First-principles data

compound & symmetry & system & theory & remark & mean atomic volume [Å³/atom] & measured \\
\hline
VHg & P2$_1$/m & - & MACE-MPA-0 (machine-learned potential) & - & 18.0 & - \\
In$_2$PbMnCl$_6$ & R$\bar{3}$ & - & DFT-r2SCAN & - & 29.1 & - \\
CF$_4$ & Fdd2 & - & PBEsol+D3 & - & 12.4 & CF4 (C2/c): volume 13.32 Å³/atom (diffraction) \\
C$_6$H$_3$I$_2$NSe$_3$ & P$\bar{1}$ & uniaxially strained by +3% along [010] & r2SCAN+D3(BJ) & - & 18.4 & - \\
Mg$_3$HfTi$_2$Ag$_6$ & Cmmm & - & DFT-r2SCAN & - & 18.0 & - \\
Y$_2$CBrCl & Cm & ordered, space group Cm & r2SCAN+D3(BJ) & - & 22.8 & - \\
CsCuBr2 & P4/nmm & - & PET-OMAD-S (machine-learned potential) & - & 30.0 & - \\
Sr$_4$Ga$_2$Ge$_2$BiAs & Pm & - & DFT-PBEsol & - & 30.4 & - \\
LaNiO$_6$Br & P312 & parallel spins & DFT (LDA) & doubtful: this method may have relaxed the cell to another structure than the given one & 12.4 & - \\
CoCu$_{11}$ & C2/m & - & DFT-PBEsol & - & 11.2 & - \\
NiCo$_5$Ge$_3$ & P6$_3$/mcm & under 6 GPa pressure & SevenNet-l3i5 (machine-learned potential) & - & 11.3 & - \\
hexagonal Al$_4$SiC$_4$ & - & under 1.5 GPa pressure & DFT-r2SCAN & - & 11.1 & Al4SiC4 (P63mc) at ambient pressure: volume 11.20 Å³/atom (298 K, diffraction) \\
MgZn$_2$O$_3$ & P$\bar{3}$m1 & biaxial ε$_∥$ = +1.6%, (0001) plane & MACE-MPA-0 (machine-learned potential) & - & 10.2 & - \\
K2CdCl4 & C2/m & - & MACE-MPA-0 (machine-learned potential) & - & 28.8 & - \\
RuCoPtPd & Pmmm & - & PET-OMat-S (machine-learned potential) & - & 14.0 & - \\
LiTaO$_3$ & Pnma & - & DFT-r2SCAN & - & 10.1 & LiTaO3 (R3c): volume 10.56 Å³/atom (diffraction) \\
CsRbNa$_2$Cd$_2$O$_4$ & C2 & biaxial ε$_∥$ = +2.4%, (001) plane & DFT-r2SCAN & - & 19.1 & - \\
Ni$_5$In$_2$Sn & I4/mmm & - & DFT-PBEsol & - & 13.8 & - \\
LaPd & Cmcm & - & DFT-PBEsol & - & 24.5 & - \\
InAl$_7$As$_7$Sb & Cm & - & DFT-r2SCAN & - & 24.2 & - \\
Cs$_2$SnGeI$_6$ & R3m & uniaxially strained by -1% along [11$\bar{2}$0] & PET-MAD-S 1.6 (machine-learned potential) & doubtful: the cells may differ in a second way, such as a distortion that only some of them made, so their differences needn't come from the stated change & 46.0 & - \\
RhPdIn$_2$ & Fm$\bar{3}$m & - & HISS & - & 16.7 & - \\
Fe$_{10}$MnCo & P$\bar{1}$ & - & PET-OMat-S (machine-learned potential) & - & 11.4 & - \\
SeO$_3$ & Ama2 & - & HSE06+D3 & - & 15.3 & SeO3 (P-421c): volume 15.32 Å³/atom (diffraction) \\